First-principles data

- zirconium gallium tin nitride (Zr4GaSnN2) [P-6m2, #187]: HSE06 calculated band-gap energy 0.00 eV
- V2TaSn [Cmcm], -2.25% biaxial strain in the (001) plane, other dimensions held: r2SCAN near-Fermi-level density of states (DOS, window half-width ≈ 0.2 eV) 0.773 states/eV per atom, E_strained − E_unstrained 21.18 meV atom⁻¹, mean in-plane stress σ∥ (positive = tensile) -9.784 GPa
- intermetallic Mo3Cr [Immm, #71]: MS-PBEl near-Fermi-level density of states (DOS, window half-width ≈ 0.2 eV) 0.622 states/eV per atom, mean Fermi velocity ⟨vF⟩ 6.347 10⁵ m/s
- barium tantalum oxide (BaTaO3) [P4/mmm, #123]: N12 E_form -2.84 eV/atom
- barium magnesium sulfide (BaMg2S3) [Immm, #71]: HLE16 calculated band-gap energy 3.34 eV
- chromium palladium platinum nitride (Cr6PdPtN2) [Fm-3m, #225], under +4.5% shear between [001] and [110]: optB88-vdW near-Fermi-level density of states (DOS, window half-width ≈ 0.2 eV) 1.400 states/eV per atom, largest single-site spin moment (m_max) 0.002 μB
- AsSeBr [P3m1, #156]: HLE16 average electron effective mass 0.48 m0
- Ba4Ge3O10 [I4/mmm]: SOGGA (remark: doubtful) orientationally averaged effective hole mass (harmonic average) 1.339 m0
- intermetallic RhCdIn [Imma, #74]: BEEF-vdW cell volume per atom 22.2 Å³ per atom
- lead cadmium tin selenide (PbCdSn2Se4) [C2/m, #12], (010) plane strained biaxially by +3%: HSE06 (remark: without LO-TO splitting) ω_max(Γ) 153 1/cm
- Al3NPSb [P3m1, #156]: PBEsol c44 20.67 GPa, directionally averaged bare plasma frequency 3.722 eV, intraband plasma frequency ωp (E ∥ ab) 4.074 eV, direction-averaged ρλ 24.50 10⁻¹⁶ Ω m², ρ0λ within the basal plane 21.38 10⁻¹⁶ Ω m², ρλ product along [001] 34.60 10⁻¹⁶ Ω m²
- Nb2SnSSe5 [P3m1, #156]: rVV10 (remark: without LO-TO splitting) ω_max(Γ) 320 1/cm
- titanium tin tantalum sulfide (TiSnTaS6) [P3m1, #156]: LDA (VWN) near-Fermi-level density of states (DOS, window half-width ≈ 0.2 eV) 0.301 states/eV per atom
- Mg2ScSn [P4/mmm], at 2 GPa: r2SCAN cell volume per atom 21.0 Å³ per atom
- wurtzite ZnS [P63mc]: HSE06 cell volume per atom 20.0 Å³ per atom; vs experiment: volume = 19.81 Å³/atom (diffraction)
- nickel antimonide (Ni5Sb) [Cmmm, #65]: HISS calculated band-gap energy 0.00 eV
- cesium beryllium arsenide (Cs4BeAs2) [R-3m, #166]: r²SCAN+D3(BJ)-ATM softest optical mode frequency at q = 0 (negative if unstable) 32.01 1/cm, mean clamped-ion dielectric constant 4.602, n_avg (long-wavelength limit, mean over directions) 2.145
- intermetallic YNi2Cu4 [I4/mmm, #139]: PBEsol c33 270.0 GPa, c44 50.33 GPa, isotropic Poisson ratio (VRH) 0.337, polycrystalline longitudinal sound velocity 5.118 km s⁻¹, isotropic aggregate VS 2.538 km s⁻¹, Debye temperature from elastic constants 359.9 K
- ordered Mg0.25Cd0.25Zn0.5S [P-42m, #111]: HSE06 calculated lowest direct bandgap 3.147 eV
- CaGeTe2 [R-3m, #166], at 4 GPa: PBEsol softest optical mode frequency at q = 0 (negative if unstable) 99.04 1/cm, mean clamped-ion dielectric constant 14.44, n_avg (long-wavelength limit, mean over directions) 3.800
- 1T-NbSe2 [P-3m1, #164], under +3.6% shear between [11-20] and [0001]: BEEF-vdW near-Fermi-level density of states (DOS, window half-width ≈ 0.2 eV) 0.641 states/eV per atom, mean Fermi velocity ⟨vF⟩ 4.258 10⁵ m/s, E_strained − E_unstrained 0.582 meV atom⁻¹, shearing stress (τ) 0.215 GPa
- ordered Rb0.5Na0.5LiTe [P4mm, #99]: PBEsol compression modulus 16 GPa
- ruthenium nickel silicide (RuNiSi2) [Cm, #8]: HSE06 near-Fermi-level density of states (DOS, window half-width ≈ 0.2 eV) 0.203 states/eV per atom, mean Fermi velocity ⟨vF⟩ 4.003 10⁵ m/s
- Sc6As2PSb3 [C2/m, #12]: PBEsol compression modulus 84 GPa